Calculated properties

Within LDA (VWN)+U, VSnS4 (space group P3m1) (spins ferromagnetic) is found to have a magnetic moment of 0.17 μB per atom.
Within r2SCAN, Zr3Mn3Bi2 (space group R32, no. 155) (NSP calculation) is found to have a density of states within about 0.4 eV of the Fermi level of 1.010 states/eV per atom.
ZnSiN2 (space group P3m1, no. 156) was studied in optB88-vdW, where its volume equals 10.8 Å³ per atom.
A sheet of VSe2 (-1% uniaxial strain along a shortest lattice vector) was studied in PBE (remark: not the ground state; doubtful), where its density of states within about 0.2 eV of the Fermi level equals 0.511 states/eV per atom, its spin polarisation near the Fermi level equals -16.24 % and its largest spin moment on one atom equals 0.691 μB.
NaLiPd6 (space group C2/m) (+2% biaxial strain in the (001) plane, other dimensions held) was studied in r2SCAN, where its theoretical band gap equals 0.00 eV.
cassiterite (SnO2) (+1.5% uniaxial deformation along [001]) was studied in revPBE, where its lowest optical phonon at the zone centre (negative if imaginary) equals 65.71 cm⁻¹.
CuBiSCl2 (space group Cmcm) (-2% uniaxial strain along [100]) was studied in PBE+D3(BJ), where its energy relative to the unstrained cell equals 1.221 meV/atom and its uniaxial stress, positive in tension equals -0.843 GPa.
Within MACE-MPA-0 (machine-learned potential), LiO4Cl (space group Cmcm, no. 63) is found to have a volume of 13.7 Å³ per atom. When LiO4Cl (Pnma) is measured, the volume is 11.91 Å³/atom (173 K, diffraction).
Within PBE, YAl3N4 (space group Cmmm, no. 65) is found to have a theoretical smallest direct gap of 1.754 eV.
In2GaSb2As (space group Imm2, no. 44) was studied in PBE (remark: without LO-TO splitting), where its highest zone-center phonon equals 220 cm⁻¹.
Within LDA, Fe2S3 (space group R-3c, no. 167) (remark: doubtful) is found to have a density of states within about 0.2 eV of the Fermi level of 0.443 states/eV per atom.
Within PBEsol, HfTiO4 (space group Pmmm) (+4.5% shear strain between [100] and [001]) is found to have a hole mass (harmonic mean over directions) of 2.279 m_e, an energy relative to the unstrained cell of 7.355 meV/atom and a shear stress of 4.588 GPa.
Fe3Si (space group Pm-3m, no. 221) (with the lattice vectors of Fe3Ge) was studied in PBEsol, where its magnetic moment equals 1.55 μB per atom. Experiment gives unstrained Fe3Si (D0_3, Fm-3m) a saturation moment per atom of 1.27 μB (6.5 K, bulk, prepared at 800 C).
Within PBE+D3(BJ), 2H-AgGaO2 (under biaxial strain of -1.2% in the (0001) plane) is found to have a theoretical band gap of 0.57 eV. When unstrained AgGaO2 (R-3m) is measured, the optical gap is 2.4 eV (powder, optical onset).
ordered Ge0.125Si0.875C (space group P3m1, no. 156) (+2% uniaxial deformation along [0001]) was studied in rVV10, where its hole mass (harmonic mean over directions) equals 0.589 m_e, its energy relative to the unstrained cell equals 6.574 meV/atom and its uniaxial stress, positive in tension equals 9.596 GPa.
GeCO4 (space group C2, no. 5) (with the lattice vectors of SiCO4) was studied in PBE, where its theoretical smallest direct gap equals 2.630 eV.
ordered AlTe0.5Se0.375S0.125 (space group P3m1, no. 156) (under biaxial strain of -1.2% in the (0001) plane) was studied in r2SCAN+D3(BJ), where its hole mass (harmonic mean over directions) equals 0.375 m_e, its energy relative to the unstrained cell equals 2.783 meV/atom and its mean in-plane stress, positive in tension equals -1.355 GPa.
Within revPBE, PdNi3 (space group P4/mmm, no. 123) is found to have a magnetic moment of 0.59 μB per atom. When Ni0.75Pd0.25 (alloy, Fm-3m) is measured, the saturation moment per atom is 0.59 μB.
HgCdSeTe (space group R3m) (on the lattice of HgZnSeTe) was studied in PBE+D3, where its theoretical band gap equals 0.00 eV.
LiNiRhF6 (space group P42nm, no. 102) was studied in PBE+U, where its lattice constant a equals 4.705 Å and its lattice constant c equals 9.298 Å.
Within PBEsol, ordered Sn0.375Ge0.625 (space group P3m1, no. 156) (+2.25% strain along [11-20], no Poisson relaxation) is found to have a mean distance to the nearest neighbour of 2.585 Å, a shortest distance from Ge to its first shell of neighbours of 2.511 Å and a longest distance from Ge to its first shell of neighbours of 2.657 Å.
YAlO3 (space group P3m1) was studied in r2SCANh, where its theoretical smallest direct gap equals 4.601 eV.
Within TPSS, ordered Cd2Sn0.5Si0.5O4 (space group P2/m, no. 10) (remark: doubtful: it includes the strain energy of another functional's geometry) is found to have a formation energy of -1.53 eV per atom.
B8N7P (space group Cm) was studied in PBE, where its lattice constant a equals 8.809 Å, its lattice constant b equals 2.646 Å, its lattice constant c equals 9.232 Å, its density equals 3.379 g/cm³, its mean distance to the nearest neighbour equals 1.591 Å and its β of the conventional cell equals 100.1 °.